A nanosheet of I1 Tl1 was studied in GGA-PBEsol (remark: without LO-TO splitting), where its highest-frequency Γ mode without LO–TO splitting equals 89 cm⁻¹.
rock salt ScSb (Fm-3m) was studied in PET-MAD-S 1.6 (machine-learned potential) (remark: without LO-TO splitting), where its highest-frequency Γ mode without LO–TO splitting equals 202 cm⁻¹.
Within r²SCAN, hexagonal close-packed Lu (remark: doubtful: the pseudopotential, basis or grid may have caused an error; without LO-TO splitting) is found to have a highest-frequency Γ mode without LO–TO splitting of 129 cm⁻¹.
Within PET-OMat-S (machine-learned potential), Ge2 Sb1 Ta1 (R3m) (remark: doubtful: it relaxed to a cell whose proportions differ from the given one's by over 8%; without LO-TO splitting) is found to have a highest-frequency Γ mode without LO–TO splitting of 212 cm⁻¹.
trigonal Te (P3121) (+2% uniaxial strain along [11-20], other dimensions held) was studied in PBE+D3(BJ) (remark: without LO-TO splitting), where its highest-frequency Γ mode without LO–TO splitting equals 128 cm⁻¹. Experimentally, unstrained Te (P3221) has a highest zone-centre phonon of 141 cm⁻¹ (Raman at room temperature).
Cs1 Hf1 I6 Rb1 (F-43m) was studied in GGA-PBEsol (remark: without LO-TO splitting), where its highest-frequency Γ mode without LO–TO splitting equals 152 cm⁻¹.
Cr3 O6 Ti1 (R3) was studied in PET-OMat-S (machine-learned potential) (remark: without LO-TO splitting), where its highest-frequency Γ mode without LO–TO splitting equals 553 cm⁻¹.
zabuyelite (Li2CO3) (C2/c) (+1.6% equibiaxial strain in (001)) was studied in GGA-PBEsol (remark: without LO-TO splitting), where its highest-frequency Γ mode without LO–TO splitting equals 1470 cm⁻¹. As measured, unstrained Li2CO3 (C2/c) has a highest zone-centre phonon of 1468 cm⁻¹ (powder, ATR infrared spectroscopy).
Co1 H6 Sc1 V2 (Amm2) was studied in PET-OMat-S (machine-learned potential) (remark: without LO-TO splitting), where its highest-frequency Γ mode without LO–TO splitting equals 1889 cm⁻¹.
ordered Sc0.5In0.5N (R-3m) (+0.75% equibiaxial strain in (0001)) was studied in PET-OMat-S+D3(BJ) (machine-learned potential) (remark: without LO-TO splitting), where its highest-frequency Γ mode without LO–TO splitting equals 558 cm⁻¹.
Ba2 In1 Nb1 O6 (P4/mmm) was studied in SevenNet-0 (machine-learned potential) (remark: without LO-TO splitting), where its highest-frequency Γ mode without LO–TO splitting equals 696 cm⁻¹.
ordered MoS0.5SeTe0.5 (P3m1) (pressurized to 4 GPa) was studied in PBE+D3(BJ) (remark: without LO-TO splitting), where its highest-frequency Γ mode without LO–TO splitting equals 435 cm⁻¹.
Within PET-OMat-S (machine-learned potential), As2 Hg1 O6 (P-31m) (+2.25% equibiaxial strain in (0001)) (remark: without LO-TO splitting) is found to have a highest-frequency Γ mode without LO–TO splitting of 675 cm⁻¹.
Within r²SCAN, HfSi (Cmmm) (remark: without LO-TO splitting) is found to have a highest-frequency Γ mode without LO–TO splitting of 318 cm⁻¹.
Nb1 Si4 Ti1 (I4/mmm) was studied in MACE-MPA-0 (machine-learned potential) (remark: without LO-TO splitting), where its highest-frequency Γ mode without LO–TO splitting equals 365 cm⁻¹.
ordered InP0.5Sb0.5 (P-4m2) was studied in GGA-PBEsol (remark: without LO-TO splitting), where its highest-frequency Γ mode without LO–TO splitting equals 275 cm⁻¹.
Within GFN1-xTB (tight binding), Pb2SeTe (P4mm) (-1% uniaxial strain along [001]) (remark: without LO-TO splitting) is found to have a highest-frequency Γ mode without LO–TO splitting of 146 cm⁻¹.
Within MACE-MPA-0 (machine-learned potential), Al2 Mo1 Ti1 (Pmmm) (remark: without LO-TO splitting) is found to have a highest-frequency Γ mode without LO–TO splitting of 344 cm⁻¹.
Within PBE+D3(BJ), Hf1 S4 Sn1 (P2/m) (+3% equibiaxial strain in (100)) (remark: without LO-TO splitting) is found to have a highest-frequency Γ mode without LO–TO splitting of 311 cm⁻¹.
ordered Mg0.75Hg0.25S0.25Te0.75 (Pmm2) was studied in GGA-PBEsol (remark: without LO-TO splitting), where its highest-frequency Γ mode without LO–TO splitting equals 338 cm⁻¹.
zinc blende TaN was studied in GGA-PBE (remark: without LO-TO splitting), where its highest-frequency Γ mode without LO–TO splitting equals 374 cm⁻¹.
Within SevenNet-0 (machine-learned potential), Al5 Sn1 (C2/m) (remark: doubtful: it relaxed to a cell whose proportions differ from the given one's by over 8%; without LO-TO splitting) is found to have a highest-frequency Γ mode without LO–TO splitting of 268 cm⁻¹.
Within GGA-PBEsol, ordered W0.5Mo0.5O3 (P4mm) ((001) in-plane biaxial strain of -2.4%, no out-of-plane cell relaxation) (remark: without LO-TO splitting) is found to have a highest-frequency Γ mode without LO–TO splitting of 1098 cm⁻¹.
ordered Ba0.5Sr0.5ZrO3 (Amm2) was studied in r²SCAN (remark: without LO-TO splitting), where its highest-frequency Γ mode without LO–TO splitting equals 759 cm⁻¹.
ferroelectric LiNbO3 (R3c) (under uniaxial strain of -2% in the [1-100] direction) was studied in GGA-PBEsol (remark: without LO-TO splitting), where its highest-frequency Γ mode without LO–TO splitting equals 879 cm⁻¹. Experimentally, unstrained LiNbO3 (R-3) has a highest zone-centre phonon of 738 cm⁻¹ (powder, Raman scattering).
ordered Hg0.5Zn0.5Se0.5Te0.5 (R3m) (+2% strain along the [11-20] axis, no transverse cell relaxation) was studied in PET-OMAD-S+D3(BJ) (machine-learned potential) (remark: without LO-TO splitting), where its highest-frequency Γ mode without LO–TO splitting equals 212 cm⁻¹.
Within LDA, C1 V1 (Fm-3m) (in the unit cell of TiC) (remark: without LO-TO splitting) is found to have a highest-frequency Γ mode without LO–TO splitting of 446 cm⁻¹.
As2 Cu3 I2 Ta1 (Cmm2) (pressurized to 3 GPa) was studied in GGA-PBEsol (remark: without LO-TO splitting), where its highest-frequency Γ mode without LO–TO splitting equals 278 cm⁻¹.
cubic ZrO2 was studied in GGA-PBEsol (remark: without LO-TO splitting), where its highest-frequency Γ mode without LO–TO splitting equals 566 cm⁻¹. When ZrO2 (monoclinic, P21/c) is measured, the highest zone-centre phonon is 753 cm⁻¹ (powder, Raman spectroscopy).
ordered ZnSe0.5Te0.5 (P3m1) (+3% strain along the [0001] axis, no transverse cell relaxation) was studied in LDA (remark: without LO-TO splitting), where its highest-frequency Γ mode without LO–TO splitting equals 204 cm⁻¹.
Cu1 Sb1 Se2 (P3m1) was studied in LDA (remark: without LO-TO splitting), where its highest-frequency Γ mode without LO–TO splitting equals 240 cm⁻¹. In experiments on Cu1 Sb1 Se2 (Pnma), the highest zone-centre phonon is 223.1 cm⁻¹ (film, far-infrared FTIR).
Within PET-MAD-S 1.6 (machine-learned potential), Au1 Li1 Te4 (P2/c) (remark: without LO-TO splitting) is found to have a highest-frequency Γ mode without LO–TO splitting of 327 cm⁻¹.